| formula | space group | system | experiment | method | result |
|---|---|---|---|---|---|
| NiSbSn | R-3m | -1.5% biaxial strain in the (0001) plane, other dimensions held | - | r2SCAN | average nearest-neighbor distance 2.662 Å; shortest bond length from Sn to its first coordination sphere 2.646 Å; maximum first-shell Sn–neighbour separation r_max 3.103 Å |
| C54 TiGe2 | Fddd | +1% uniaxial strain along [100] | unstrained TiGe2 (Fddd): volume = 15.97 Å³/atom (diffraction) | SevenNet-0 (machine-learned potential) | volume 16 Å³ per atom |
| NiAlCl₆ | C2/m, monoclinic | - | - | HSEsol | calculated VBM–CBM gap 1.0 eV |
| 2H-WS2 | P63/mmc | +3.6% shear strain between [1-100] and [0001] | unstrained WS2 (P63/mmc): smallest direct gap = 1.97 eV (spectroscopic ellipsometry) | HSE06+D3 | calculated minimum direct energy gap 2.357 eV; energy relative to the unstrained structure 0.796 meV/atom; τ 0.382 GPa |